Calculated properties

Within r2SCAN, the point defect Si(Sn) in rutile tin dioxide (space group P42/mnm, no. 136) (charge 0, D2h symmetry, local vibrational mode: the highest of 3, mostly of atoms other than the defect's Si, in a phonon gap) (remark: its lab check passed, but had no case like this) is found to have a harmonic wavenumber of 433 cm-1. Within PBEsol, cubic vanadium nitride (space group Fm-3m, no. 225) (remark: in r2SCAN the structure is unstable, or nearly so, even before it's strained) is found to have a lattice constant a of 4.073 Å. Experiment gives it a = 4.124 Å (diffraction). A N(As)-Ga(As) pair in gallium arsenide (charge 0, spin 1, about Cs symmetry, nucleus: Ga with 3 As at 2.46 to 2.47 Å and 1 Ga at 2.48 Å, 2.48 Å from the atom with the most spin) was studied in HSE06 (remark: the ground state is unsure; the isotropic part lacks core polarization), where its isotropic ⁶⁹Ga hyperfine coupling a equals 89.7 MHz and its axial ⁶⁹Ga hyperfine coupling b (A∥ = a + 2b) equals 11.5 MHz. Within HSE06 ΔSCF on r²SCAN+rVV10 geometries, a Ru atom (in a molecule with no bond to the surface; bonded to 7 C) of intact adsorbed tricarbonyl(1,3-cyclohexadiene)ruthenium on hydroxylated α-Al2O3(0001), with 15.3 bridging OH per nm² (coverage 0.73 per nm²) (remark: its lab check passed, but had no case like this; its calibration, in a metal, may not carry over; less sure for a transition metal in a compound) is found to have a core-level Ru 3d5/2 binding energy (from the vacuum level of the adsorbate-free surface, calibrated to one measured line) of 286.42 eV. Within r²SCAN+rVV10//rev-vdW-DF2, the reaction CH2CHCHC* → CHCHCHC* + H* on Si-terminated HfSi(210) (axes b < c < a) (remark: not checked against measurements) is found to have a reaction energy (each species adsorbed separately) of -0.05 eV. Within ωB97M-V//ωB97X-D3(BJ), gaseous NbH(OiPr)2 (name: hydridodiisopropoxoniobium) (remark: not checked against measurements; a ground state's spin is unsure) is found to have an adiabatic electron affinity of 0.18 eV. the reaction H2O2* → 2 OH* on Rh(111) precovered with 3.0 CH2CHCH2 per nm² (1.01 nm² cell) was studied in optB88-vdW//rev-vdW-DF2 (remark: not checked against measurements), where its reaction energy (each species adsorbed separately) equals -2.73 eV. Within RPBE-D3//r²SCAN+rVV10, SiH2I2 adsorbed on bare bixbyite In2O3(111) (coverage 0.56 per nm², reacted: split into SiH2I (on O) and I (on In), 1 I-Si bond opened) (remark: not checked against measurements; other products may be lower) is found to have a reactive adsorption energy from the gas (negative if exothermic) of -3.12 eV. Within r²SCAN+rVV10, a surface O atom (bonded to 4 La; 0.8 Å below the adsorbate-free surface's top heavy atom) beside intact adsorbed acetic acid on bare hexagonal La2O3(0001) (coverage 0.83 per nm²) (remark: at best metastable, as a reacted form is lower) is found to have a shortest bond length O-La of 2.30 Å and a longest bond length O-La of 2.72 Å. An O atom (neighbours In at 2.13 Å (which has 5 O), In at 2.16 Å (5 O), In at 2.20 Å (6 O), In at 2.42 Å (6 O); 3.38 Å from the defect) at an O vacancy holding two H (charge 0; as two H on metals; the missing O was bonded to 2 In and 1 Zn; nearest metals Zn at 2.0 Å, In at 2.2 Å, In at 2.5 Å, Zn at 2.7 Å and In at 3.5 Å) in a-In-Zn-O (cation ratio In:Zn = 5:1) was studied in r2SCAN (remark: not checked against measurements; a learned potential made the glass; includes a lasting rearrangement of the glass; with the core hole its sign may differ), where its initial-state O 1s binding-energy shift (relative to its element's mean in the defect-free film) equals -0.02 eV and its initial-state O 1s binding-energy shift (relative to the same atom without the defect) equals 0.48 eV. OH adsorbed on bare Nb(110) (coverage 0.81 per nm², intact) was studied in r²SCAN+rVV10, where its shortest bond from adsorbate O to surface Nb equals 2.20 Å and its largest change in O-H bond length on adsorption equals -0.009 Å. the reaction Mo(N(CH3)2)4* → Mo(CH3NCH2)(N(CH3)2)3* + H* on Si-terminated tetragonal MoSi2(112) precovered with 6.1 Cl per nm² (1.65 nm² cell) was studied in harmonic transition-state theory on rev-vdW-DF2 (remark: this method missed its lab check on clean surfaces' barriers; the surface itself rearranges; includes a transfer of charge that depends on the cell, and is probably overstated; the layer rearranges into a higher form than its reference, and a lower one may exist; the search may have missed a lower arrangement of the layer; may include a further rebuilding of the surface; may be too fast, as any rise to the separated fragments isn't counted), where its log10 of the forward rate constant in s⁻¹ (200 °C) equals -4.0, its log10 of the forward rate constant in s⁻¹ (300 °C) equals -2.0 and its log10 of the forward rate constant in s⁻¹ (400 °C) equals -0.5. An O atom (neighbours Ga at 1.85 Å (which has 5 O), Ga at 1.97 Å (5 O), Zn at 2.00 Å (5 O)) in a-Ga-Zn-O (cation ratio Ga:Zn = 1:1) (defect-free, quenched sample 5, 1 eV broadening, energy scale calibrated to ZnO's measured peak) was studied in r²SCAN with a full core hole (remark: such values missed their lab check; a learned potential made the glass), where its onset of the O K-edge absorption (where the cross-section reaches 0.25 Mb) equals 531.73 eV, its centroid of the O K-edge absorption (over 528 to 548 eV) equals 538.88 eV, its peak energy of the O K-edge absorption (1st of 2 peaks) equals 534.0 eV and its peak energy of the O K-edge absorption (2nd of 2 peaks) equals 538.8 eV. An In atom (neighbours O at 2.08, 2.12, 2.14, 2.17 and 2.26 Å; nearest metal Zn at 2.92 Å; 2.4 Å from the defect) at an O vacancy (charge +2; the missing O was bonded to 4 In; nearest metals In at 2.1 Å, In at 2.4 Å, In at 2.4 Å, In at 2.7 Å and In at 3.6 Å) in amorphous multicomponent oxide with In, Ga and Zn cations in a mole ratio of 10:1:1 was studied in r²SCAN ΔSCF (remark: not checked against measurements; a learned potential made the glass; without the cell's charged background, about 0.2 eV higher per unit of positive charge), where its core-level In 3d binding-energy shift (relative to its element's mean in the defect-free film) equals 0.20 eV. Within ωB97M(2) with measured sublimation enthalpies and rev-vdW-DF2's formation energy of the solid, the reaction Rh(acac)3(g) + SiHCl3(g) + 5/2 H2(g) → RhSi(s) + 3 CH3CCH(g) + 3 CH2CO(g) + 3 HCl(g) + 3 H2O(g) (acac: acetylacetonate) (remark: the same calculation in ωB97M-V missed its lab check) is found to have a reaction enthalpy at 298 K of 8.84 eV. Within HSE06//r²SCAN+rVV10, initially bare α-quartz SiO2(0001), closed by siloxane bridges, after adsorbing 4.9 HF per nm² (1.44 nm² cell) (remark: a rebuilt layer, which a real surface needn't reach) is found to have a shift of the vacuum level from the unmodified surface (against the potential deep in the slab) of -0.01 eV. Within HSE06, Ir on Mg's site in rutile MgF2 (space group P42/mnm) is found to have a distance from the Ir atom to its nearest neighbour, F (charge -1) of 2.14 Å, a displacement of the Ir atom from the lattice site (charge -1) of 0.00 Å, a distance from the Ir atom to its nearest neighbour, F (charge -2) of 2.00 Å, a displacement of the Ir atom from the lattice site (charge -2) of 1.02 Å, a distance from the Ir atom to its nearest neighbour, F (charge -3) of 2.05 Å and a displacement of the Ir atom from the lattice site (charge -3) of 1.02 Å. Within RPBE//rev-vdW-DF2, the reaction CNH* → NH* + C* on Al/Ru-terminated RuAl(110) (remark: not checked against measurements) is found to have a reaction energy (each species adsorbed separately) of -0.36 eV. Within r²SCAN+rVV10, vanadium incorporated on the germanium sublattice in triclinic Ge4SeS3 (space group P-1, no. 2) (an ordered alloy, on the 2i site with 3 S neighbours at a mean 2.44 Å) is found to have a Bader charge of the V atom (defect charge +1) of 1.43 e and a Bader charge of the V atom (defect charge 0) of 1.27 e. Within r²SCAN+rVV10, the band of the symmetric C-H stretch of CH3 bonded to C (3 modes per cell) at the reacting site after the step Si-H* + Hf(NEtMe)4 → Si-Hf(NEtMe)3* + HNEtMe on Si0.5Ge0.5(100)-(2×1), with one H on each dimer atom (1.2 nm² cell) (remark: one random arrangement of the alloy; the product may have lower forms) is found to have a harmonic wavenumber (intensity-weighted mean) of 3014 cm-1, an anharmonic wavenumber (Morse estimate) of 2885 cm-1 and a harmonic wavenumber with D in place of H of 2165 cm-1. Within DD-PBE0 on HSE06 geometries, the point defect Ti(Ga) in gallium phosphide (charge 0, spin 1/2, about D2 symmetry, nucleus: Ga with 4 P at 2.36 Å, 3.87 Å from the atom with the most spin, mean of 4 alike) (remark: the isotropic part lacks core polarization) is found to have an isotropic ⁶⁹Ga hyperfine coupling a of 67.4 MHz and an axial ⁶⁹Ga hyperfine coupling b (A∥ = a + 2b) of 1.94 MHz. Within r²SCAN ΔSCF on r²SCAN+rVV10 geometries, a surface Ti atom (bonded to 8 Si, and to S of the adsorbate; 0.1 Å below the adsorbate-free surface's top heavy atom) beside adsorbed atomic S on clean C54 TiSi2(001) surface (coverage 0.64 per nm²) (remark: its lab check passed, but had no case like this; the thin slab distorts; the surface is metastable, as it has a lower form) is found to have a core-level Ti 2p3/2 binding-energy shift (relative to the substrate's own line) of 0.42 eV, an initial-state part of the Ti 2p3/2 shift (relative to the substrate's own line) of 0.77 eV and a final-state (screening) part of the Ti 2p3/2 shift (relative to the substrate's own line) of -0.35 eV. Within harmonic transition-state theory on optB88-vdW//rev-vdW-DF2, the reaction Ru(C6H6)(chd)* + O* → Ru(chd)* + cyclo[CH(O)CHCHCHCHCH]* on Ru(0001) precovered with 7.5 O per nm² (1.59 nm² cell, chd: 1,3-cyclohexadiene) (remark: the same calculation in rev-vdW-DF2 missed its lab check on clean surfaces' barriers; the path may rise further; only an estimate, as no saddle converged; may be too fast, as any rise to the separated fragments isn't counted) is found to have a log10 of the forward rate constant in s⁻¹ (200 °C, per site at unit coverages) of 3.0, a log10 of the forward rate constant in s⁻¹ (300 °C, per site at unit coverages) of 4.6 and a log10 of the forward rate constant in s⁻¹ (400 °C, per site at unit coverages) of 5.6. An O atom (bonded to 2 In and 1 Ga; 3.72 Å from the defect) at interstitial H (charge -1; as H on metal; nearest metals Ga at 1.5 Å, Ga at 2.4 Å, Ga at 2.8 Å, Ga at 3.1 Å and Ga at 3.3 Å) in amorphous multicomponent oxide with In, Ga and Zn cations in a mole ratio of 2:3:1 was studied in HSE06 on r²SCAN geometries (remark: such values missed their lab check; a learned potential made the glass; usually not the lowest form at this charge; includes a lasting rearrangement of the glass), where its quadrupole coupling C_Q of ¹⁷O equals 6.32 MHz.